{"compound": "monoclinic Ta4VW", "space_group": "#12", "system": "sheared by +0.75% between the [010] and [001] axes", "method": "LDA", "N(E) within ~0.2 eV of EF [states/eV per atom]": 1.240}
{"compound": "trigonal Ti3Re8Al", "space_group": "#156", "system": "+1.5% (0001) biaxial strain", "method": "PET-OMat-S (machine-learned potential)", "strain energy Es [meV per atom]": 7.723, "mean in-plane stress (negative in compression) [GPa]": 4.959}
{"compound": "V2GaC", "space_group": "P63/mmc", "method": "PBEsol+DMFT", "highest long-lived on-site d-electron moment in the paramagnetic (PM) phase [Bohr magnetons]": 0.159, "maximum equal-time d-shell moment [Bohr magnetons]": 1.795, "quasiparticle mass enhancement factor m*/mb": 1.212}
{"compound": "trigonal Ag2Cu7", "space_group": "#162", "system": "at the lattice parameters of Ni2Cu7", "method": "HSE06", "N(E) within ~0.2 eV of EF [states/eV per atom]": 0.205}
{"compound": "rhombohedral SrY4Se5", "space_group": "#166", "method": "LDA", "theoretical energy gap [eV]": 0.0}
{"compound": "Ag3PO4", "space_group": "P-43n", "system": "+2.25% biaxial strain in the (001) plane, other dimensions held", "method": "HSE06", "theoretical energy gap [eV]": 1.8}
{"compound": "monoclinic Ag7Bi3", "space_group": "#12", "method": "PBEsol", "E_f [eV atom⁻¹]": 0.1}
{"compound": "tetragonal LuInSn2", "space_group": "#129", "system": "sheared by +1.5% between the [110] and [001] axes", "method": "r2SCAN+SOC", "N(E) within ~0.2 eV of EF [states/eV per atom]": 0.390, "strain energy Es [meV per atom]": 0.308, "τ [GPa]": 0.263}
{"compound": "MgZrSe2", "space_group": "P63/mmc", "method": "MACE-MPA-0+D3(BJ) (machine-learned potential)", "E_f [eV atom⁻¹]": -1.3}
{"compound": "orthorhombic BaYAgSe3", "space_group": "#63", "system": "+2% (001) biaxial strain", "expt.": "BaYAgSe3 (Cmcm): a = 4.239 Å (single crystal, 115 K, single-crystal X-ray diffraction, on the paper's own axes)", "method": "r2SCAN", "length of lattice vector a [angstrom]": 4.359, "b-axis length [angstrom]": 14.50, "length of lattice vector c [angstrom]": 10.63, "mass density [g/cm3]": 5.644, "average nearest-neighbor distance [angstrom]": 2.786, "shortest Ag–neighbor distance in the first coordination shell [angstrom]": 2.619}
{"compound": "hexagonal NbIrCo", "space_group": "#194", "method": "HSE06", "elastic stiffness coefficient c33 [GPa]": 547.6, "elastic stiffness coefficient c44 [GPa]": 127.1, "Poisson's ratio νH in the Hill approximation": 0.293, "speed of sound (longitudinal, polycrystalline) [km s⁻¹]": 5.930, "aggregate shear-wave velocity VS [km s⁻¹]": 3.210, "elastic Debye temperature θD [K]": 447.0}
{"compound": "tetragonal Cs2BaSrTe2F2", "space_group": "#99", "system": "under 6 GPa pressure", "method": "HSE06", "theoretical Eg^dir [eV]": 1.831}